- Zr4InAlN2 in P-6m2, (0001) in-plane biaxial strain of +1%: PET-OMAD-S (machine-learned potential) cell volume per atom 16.8 Å^3/atom
- NiSi2 in Fm-3m, at 12 GPa: r2SCAN cell volume per atom 12.2 Å^3/atom; vs measured: NiSi2 (Fm-3m) at ambient pressure: volume 13.17 Å³/atom (diffraction)